Calculated properties

lanthanum gallium aluminum oxide (La₂GaAlO₆) (#123); MACE-MPA-0 (machine-learned potential); mean atomic volume: 11.5 A^3/atom
MnP-type nickel monosilicide, +1.2% biaxial strain in the (001) plane; PBE; computed energy gap: 0.00 eV [experiment: unstrained NiSi (Pnma): band gap = 0 eV (a metal, no gap)]
LuPtSn₂ intermetallic (#123); PBEsol; ρ: 12.29 g/cm³; lattice parameter a: 4.407 Å; length of lattice vector c: 4.226 Å; average Sn-site bond length (12 nearest neighbors): 3.074 Å
VW intermetallic (#221); WC; DOS within ~0.2 eV of E_F: 0.785 states/eV per atom; mean carrier speed at the Fermi energy: 5.835 10⁵ m/s
TaIrV intermetallic (#62); PBEsol; DOS within ~0.4 eV of E_F: 0.855 states/eV per atom; Hill shear modulus: 78.44 GPa; E_VRH: 213.0 GPa
HgMgS2 (P3m1); PBEsol; lowest zone-centre optic mode frequency (negative when imaginary): 44.99 1/cm
HfZrSn2Se8, sheet; PBEsol; ionization energy: 5.79 eV
potassium lanthanum tin oxide (KLaSn₂O₆) (#123); PBEsol; computed energy gap: 1.40 eV